[r2SCAN+U] Mg4NiO5 (I4/mmm, no. 139): computed VBM–CBM gap = 3.65 eV
[DFT-HSE06] Bi2AsTe2SI3 (P3m1, no. 156): computed VBM–CBM gap = 1.16 eV
[DFT-HSE06] Li2Nb4O11 (R-3c, no. 167): computed VBM–CBM gap = 4.16 eV
[DFT-HSE06] KLuMg6S8 (P-3m1, no. 164): computed VBM–CBM gap = 3.74 eV
[DFT-HSE06] CaPd3O4 (Pm-3n, no. 223): computed VBM–CBM gap = 0.34 eV [expt.: band gap 0.25 eV (cubic NaPt3O4-type, ceramic, transport measurements)]
[r2SCAN+rVV10] CsNaY3(O2)F9 (Ama2, no. 40): computed VBM–CBM gap = 4.80 eV
[DFT-r2SCAN] Dy2Fe2Te (P63/mmc, no. 194) (remark: 4f levels left out): computed VBM–CBM gap = 0.00 eV
[r2SCAN+U] BaVO3 (C2221): computed VBM–CBM gap = 0.30 eV
[DFT-HSE06] K2SnSi3As6 (C2/c): computed VBM–CBM gap = 1.16 eV
[DFT-HSE06] wurtzite GeC (P63mc, no. 186): computed VBM–CBM gap = 3.24 eV
[DFT-r2SCAN] pyrite-type CuS2: computed VBM–CBM gap = 0.00 eV [expt.: band gap 0 eV (pyrite, a metal, no gap)]
[DFT-r2SCAN] BaFe2Ge2 (I4/mmm): computed VBM–CBM gap = 0.00 eV
[DFT-HSE06] As2Te2S (R-3m, no. 166): computed VBM–CBM gap = 1.02 eV
[DFT-HSE06] Li2GeV2O8 (P-4): computed VBM–CBM gap = 4.92 eV
[DFT-r2SCAN] MgCu2 (P63/mmc, no. 194): computed VBM–CBM gap = 0.00 eV [expt.: MgCu2 (Fd-3m): band gap 0 eV (metallic, no gap)]
[DD-RSH-CAM with spin-orbit coupling] SrHf(BO3)2 (R-3, no. 148): computed VBM–CBM gap = 9.12 eV